Simulation summary

rSCAN predicts that the neutral indium vacancy (VIn) (site 3 of 4) in GaIn2N3 (P3m1) (36-atom simulation cell) has a largest local magnetic moment (spin contribution) of 0.549 μB. optB86b-vdW gives a CuCo(11-20) slab (P-6m2) (6.2 Å slab) (remark: doubtful: it includes the strain energy of another functional's geometry) an E_surf of 2.28 J/m^2. DFT (PBE) predicts that rubidium auride (RbAu) (Pm-3m) has a V/N of 36.9 A^3/atom. As measured, it has a volume of 34.64 Å³/atom (diffraction). PET-OMAD-S (machine-learned potential) gives GaIn2P2As (Cm) a modulus of rigidity (Hill average) of 31.49 GPa and a Young's modulus E in the Hill approximation of 81.06 GPa.